Computed values

niccolite (nickel arsenide) by PBE => density 7.64 g/cm3, cohesive energy 4.14 eV per atom, total density of states (TDOS) at E$_{F}$ 0.58 per eV per atom; vs measured: density 7.5 g/cm³ (niccolite, specific gravity of natural mineral)
SrCeTa$_{2}$O$_{8}$ (C2, #5) by r2SCAN => formation energy from the elements -3.3 eV per atom
Cs$_{8}$Sb$_{2}$O$_{9}$ (P-1, #2) by r2SCAN => volume per atom 27 Å³/atom
H–Si$_{1}$Ge$_{2}$Si$_{1}$–CH3 (ε = −3%, p$_{s}$ = 1.65×10¹³ cm⁻²) by VASP (PBE, rigid bands) => Stark shift of the band gap -30 meV
Nb$_{4}$VSn$_{2}$Ge (I4/mcm, #140) by r2SCAN => maximum local magnetic moment 1.60 Bohr magnetons, J$_{s}$ 0.00 T, modulus of the electron spin polarization P(E$_{F}$) 0.0 %, E(lowest non-FM order) − E(FM) -112 meV per magnetic atom
MgAuSb (P4/nmm, #129), (001) face by r²SCAN+rVV10 => surface energy σ 0.7 J/m²
K3BiAs6Se12 (P-3) by HSE06 => computed minimum direct band gap 2.08 eV
diaspore (aluminum oxyhydroxide) by r²SCAN+rVV10 => computed minimum direct band gap 6.62 eV
CsSn$_{2}$Br$_{4}$Cl (I4/mcm, #140) by r²SCAN+rVV10 => formation energy from the elements -1.3 eV per atom
Pd6P (P4/mmm), (001) surface by r2SCAN => WF 5.3 eV
ScRh3C (Pm-3m), (210) surface by r2SCAN => surface energy σ 2.1 J/m²
CsAu$_{3}$Sn$_{4}$ (P-3m1, #164) by PBE => density 8.43 g/cm3, formation energy ΔE$_{cp}$ relative to the most competing phases 52 meV atom⁻¹, cohesive energy 3.01 eV per atom, total density of states (TDOS) at E$_{F}$ 0.45 per eV per atom
PuPd$_{2}$ (I4/mmm, #139) by PBEsol => formation energy from the elements -0.3 eV per atom
Ba$_{7}$Ag$_{4}$Ge$_{6}$ (Cmmm, #65), (010) face by PBE => surface energy σ 0.2 J/m²
Si:Ga ([Ga] = 10^19.85 cm⁻³) grown at 900 °C by VASP (PBEsol with hybrid band edges) (remark: in holes, at the solubility limit) => log10 of the doping limit in cm⁻³ 19.47
PbCdCl$_{6}$ (P312, #149) by HSE06 => computed minimum direct band gap 2.75 eV
CsVB2O6 (Pmn21) by HSE06 => computed minimum direct band gap 4.08 eV
Cu$_{3}$I$_{2}$Cl (C2/m, #12) by r²SCAN+rVV10 => density 5.45 g/cm3, cohesive energy 3.07 eV per atom
Cd$_{4}$OF$_{6}$ (P4$_{2}$/nmc, #137) by r2SCAN => volume per atom 14 Å³/atom; vs measured: volume 13.82 Å³/atom (293 K, diffraction)
CrTiO$_{5}$ (P4/n, #85) by r²SCAN+rVV10 => volume per atom 12 Å³/atom
NaCaAs (F-43m, #216) by HSE06 => computed minimum direct band gap 2.43 eV
matlockite-type calcium fluorochloride by r²SCAN+rVV10 => magnetization M 0.0 μB/atom
cadmium thiogallate (CdGa$_{2}$S$_{4}$), (100) face by r²SCAN+rVV10 => semi-local DFT ionization potential (IP) 7.50 eV, semilocal EA 4.74 eV
crystal of BAs with beryllium doping of 10^18.8 per cm³, thermally annealed at 575 °C following 900 °C growth at anion share 0.5 under hydrogen at 10^−3 bar by HSE06 (33% exact exchange in cubic BN) defect energies in mass action (remark: in holes, at the solubility limit) => log10 of the doping limit in cm⁻³ 19.02